1. AuIn5Se8 [F-43m, #216]: DFT (r2SCAN) near-Fermi-level density of states (DOS, window half-width ≈ 0.4 eV) 0.244 states/eV per atom
2. ZrPt3Se8 [P2/m, #10]: LDA (VWN)+SOC near-Fermi-level density of states (DOS, window half-width ≈ 0.4 eV) 0.286 states/eV per atom
3. Mg5Zn2S7 [Immm, #71]: SevenNet-l3i5 (machine-learned potential) atomic volume 17.6 A^3/atom
4. CoPdNi2 [I-4m2]: EAM (force field) elastic constant C44 86.33 GPa, polycrystalline Poisson's ratio ν (Hill average) 0.341, polycrystalline longitudinal elastic wave velocity vl 4.936 km/s, transverse wave speed cT in a polycrystalline solid 2.423 km/s, Debye temperature from elastic constants 352.8 K
5. NbMoN2 [P-3m1, #164], under biaxial strain of +1.5% in the (0001) plane: PET-MAD-S 1.6 (machine-learned potential) E_strained − E_unstrained 8.362 meV atom⁻¹, mean in-plane normal stress in the tension-positive convention 8.413 GPa
6. cubic antiperovskite Ca3NAs, with the lattice vectors of Ca3NP: DFT (PBE) lowest Γ-point phonon frequency excluding acoustic modes (imaginary reported as negative) 96.92 cm⁻¹
7. BaSi [Cmcm, #63]: AM05 (remark: doubtful) mean Fermi speed 2.704 10⁵ m/s
8. Au: DFT (PBE) atomic volume 18.2 A^3/atom; vs lab value: volume = 16.88 Å³/atom (293 K, diffraction)
9. AgPd6AuSn4 [P-3m1, #164], under 3 GPa pressure: DFT (PBEsol) (remark: doubtful) near-Fermi-level density of states (DOS, window half-width ≈ 0.4 eV) 0.368 states/eV per atom
10. ordered PbSn0.5Ge0.5F4 [P4mm, #99]: PBE0@PBE calculated minimum direct band gap 5.253 eV
11. ordered InP0.875As0.125 [R3, #146]: MACE-MPA-0 (machine-learned potential) polycrystalline shear modulus in the Voigt-Reuss-Hill approximation 25.88 GPa, VRH Young's modulus 67.10 GPa, elastic constant C11 87.40 GPa, elastic constant C12 35.98 GPa, elastic constant C13 39.65 GPa, elastic constant C33 88.52 GPa
12. Ag2Cu3Se4 [P-43m, #215], under biaxial strain of -1.6% in the (001) plane: SevenNet-l3i5 (machine-learned potential) E_strained − E_unstrained 0.746 meV atom⁻¹, mean in-plane normal stress in the tension-positive convention -0.350 GPa
13. ScSi2TaO8 [I-4m2, #119], uniaxial strain ∥ [001]: +1%: DFT (PBE) unit cell dimension a 6.535 angstrom, unit-cell parameter c 6.031 angstrom, density 5.287 g/cm^3, mean NN distance 1.722 angstrom, distance from silicon to the closest atom in its first coordination shell 1.650 angstrom, maximum first-shell Si–neighbour separation r_max 1.650 angstrom
14. ordered Si0.5Ge2.5N4 [Pm, #6], (001) biaxial strain, ε∥ = +1.6%, ε⊥ = 0: SevenNet-l3i5+D3(BJ) (machine-learned potential) E_strained − E_unstrained 8.014 meV atom⁻¹, mean in-plane normal stress in the tension-positive convention 6.440 GPa
15. AuCuCl2 [R3m, #160], under 1.5 GPa pressure: DFT (PBE) unit cell dimension a 3.652 angstrom, unit-cell parameter c 22.13 angstrom, density 6.457 g/cm^3, mean NN distance 2.284 angstrom, mean Au-site bond distance (CN = 4) 2.640 angstrom
16. Ta3CP2 [R32, #155]: DFT (PBEsol) calculated Eg 0.00 eV